With DFT (PBEsol), we obtain for Cu2LaSn2 (P4/nmm, no. 129) a computed band gap of 0.00 eV.

With DFT-LDA, we obtain for GeSeSnTe (R3m, no. 160) (+1% biaxial strain in the (11-20) plane) a computed band gap of 0.33 eV.

With DFT (PBEsol), we obtain for AsGaInP (R3m, no. 160) a computed band gap of 0.00 eV.

With GW (G0W0 from PBE), we obtain for I6Na2PbSn (P4/mmm, no. 123) (at 1.5 GPa) a computed band gap of 0.64 eV.

Calculations on cubic spinel Ge3N4 (+1% uniaxial strain along [110]) with HSE06 hybrid DFT yield a computed band gap of 3.04 eV.

Calculations on HfO8TiV2 (Imm2, no. 44) (+1.6% biaxial strain in the (001) plane, other dimensions held) with PBE+rVV10L yield a computed band gap of 0.00 eV.

With DFT (PBEsol), we obtain for CdO4SnZn (Imma, no. 74) (-1.6% biaxial strain in the (010) plane) a computed band gap of 0.51 eV.

Calculations on GeO6S2 (P21/c, no. 14) (on the lattice of GeSe2O6) with PBE+D3(BJ) yield a computed band gap of 2.56 eV.

Calculations on CuPt-ordered Ga2PAs (R3m) with GW (G0W0 from PBE) yield a computed band gap of 1.84 eV. Experiment gives GaP0.5As0.5 (alloy, F-43m) a band gap of 2.05 eV.

With PBEsol+D3, we obtain for trigonal Te (+1.5% biaxial strain in the (0001) plane, other dimensions held) (remark: doubtful: the gap is so narrow that the bands may be crossed or inverted) a computed band gap of 0.03 eV. Experiment gives unstrained Te (P3121) a band gap of 0.33 eV.

With PBE0@PBE, we obtain for OSZr (F-43m, no. 216) a computed band gap of 3.35 eV.

With r2SCAN meta-GGA, we obtain for CaAl2Si2-type As2BaCd2 (P-3m1, no. 164) a computed band gap of 0.72 eV. Experimentally, it has a band gap of 0.73 eV (powder, photoluminescence).